MACE-MPA-0 (machine-learned potential) run on In3P2Sb [Imm2] finished: cell volume per atom = 29 A^3/atom
GGA-PBEsol run on ordered Al0.5Ga0.5PS4 [C2] finished: cell volume per atom = 22 A^3/atom
r²SCAN run on Mg5Zn2O7 [Immm] finished: cell volume per atom = 9 A^3/atom
GGA-PBE run on ScBN2 [R3m] finished: cell volume per atom = 10 A^3/atom
GGA-PBEsol run on SrHfO3 [P4/mbm] finished: cell volume per atom = 14 A^3/atom
r²SCAN run on wurtzite Si0.5Ge0.5 [P63mc] finished: cell volume per atom = 21 A^3/atom
rigid-ion Morse (force field) run on ordered Ba0.5Sr0.5TiO3 [Fm-3m], P = 5 GPa finished: cell volume per atom = 12 A^3/atom
GGA-PBE run on ordered Sn0.2Si0.8C [P3m1] finished: cell volume per atom = 12 A^3/atom
PET-OMAD-S (machine-learned potential) run on marcasite FeS2 [Pnnm], +1% biaxial strain in the (001) plane finished: cell volume per atom = 13 A^3/atom [experimental value: unstrained FeS2 (Pnnm): volume = 13.61 Å³/atom (diffraction)]
r²SCAN run on PdNiSi2 [Pmc21], uniaxially strained by -2.4% along [100] finished: cell volume per atom = 13 A^3/atom
PET-OMat-S (machine-learned potential) run on Ge2Bi2Te5 [Cm] finished: cell volume per atom = 34 A^3/atom
optB88-vdW run on AuSbF4 [Cmmm] finished: cell volume per atom = 19 A^3/atom